Q: What does r²SCAN+D3(BJ) give for Cl5HSi2 (#14) (remark: doubtful)?
A: The effective mass of electrons is 2.24 m0.

Task: estimate the rVV10 result for neon (#229).
Answer: effective mass of electrons 0.75 m0
Experimentally, Ne (solid, Fm-3m) has an electron mass of 0.5 m_e (from Wannier series of Xe impurity, impurity exciton spectra).

Q: What does HSE06 hybrid DFT give for CdH12O9Te (#146) (P = 3 GPa) (remark: doubtful)?
A: The effective mass of electrons is 1.65 m0.

Q: What does GFN1-xTB (tight binding) give for ordered WS0.75Se1.25 (#6) (remark: doubtful: it relaxed to a cell whose proportions differ from the given one's by over 8%)?
A: The effective mass of electrons is 0.66 m0.

Task: estimate the DFT (PBEsol) result for Mg2Se5TeZn4 (#8) ((100) in-plane biaxial strain of -1%).
Answer: effective mass of electrons 0.12 m0

Task: estimate the optB88-vdW result for CaCu2O2 (#141).
Answer: effective mass of electrons 0.24 m0

Q: What does DFT (PBEsol) give for Br4I2K2Te (#12)?
A: The effective mass of electrons is 0.51 m0.

Q: What does HISS+SOC give for bismuth oxyselenide (#139) (+0.75% [001]/[100] shear strain)?
A: The effective mass of electrons is 0.21 m0.
Measurements on unstrained Bi2O2Se (tetragonal anti-ThCr2Si2 type, I4/mmm) find an electron mass of 0.17 m_e (single crystal, in the basal plane, Shubnikov-de Haas).

Q: What does r2SCAN meta-GGA give for InAl4P4Sb (Imm2)?
A: The effective mass of electrons is 0.38 m0.

Q: What does DFT (PBEsol) give for α-AgSbS2 (C2/c) (+2.4% biaxial strain in the (100) plane, other dimensions held)?
A: The effective mass of electrons is 0.66 m0.

Q: What does DFT-LDA give for C4H9AsO4S (#7)?
A: The effective mass of electrons is 2.99 m0.

Q: What does r2SCAN meta-GGA give for B2BaHfO6 (#148)?
A: The effective mass of electrons is 1.18 m0.

Task: estimate the HSE06+D3 result for C5FeO5 (#15).
Answer: effective mass of electrons 3.74 m0

Q: What does r2SCAN meta-GGA give for TiSi2O6 (C2) (remark: doubtful)?
A: The effective mass of electrons is 6.42 m0.

Q: What does rVV10 give for C4H6S2 (#43)?
A: The effective mass of electrons is 1.10 m0.

Q: What does DFT (PBEsol) give for Li2S2SeSn (#36)?
A: The effective mass of electrons is 0.40 m0.

Q: What does r²SCAN+D3(BJ)-ATM give for Pt2S3Se3Sn (#156)?
A: The effective mass of electrons is 0.49 m0.

Q: What does DFT (PBEsol) give for Sc4N2Se3 (C2/m)?
A: The effective mass of electrons is 0.65 m0.

Task: estimate the HSE06 hybrid DFT result for α-tellurium(IV) oxide (#92).
Answer: effective mass of electrons 0.94 m0

Q: What does r2SCAN meta-GGA give for BiO7SbTe2 (#12)?
A: The effective mass of electrons is 0.76 m0.

Task: estimate the HSE06 hybrid DFT result for 2H delafossite silver aluminium oxide.
Answer: effective mass of electrons 0.51 m0

Task: estimate the DFT-LDA result for C2F2O4Xe (#12) (P = 1.5 GPa).
Answer: effective mass of electrons 1.54 m0

Q: What does mBJ give for CaO5Si2 (#15) (using the CaGe2O5 cell parameters)?
A: The effective mass of electrons is 0.46 m0.

Task: estimate the r2SCAN meta-GGA result for Mg2CdAs2O8 (P-1) (on the lattice of Mg2CuAs2O8) (remark: doubtful).
Answer: effective mass of electrons 0.39 m0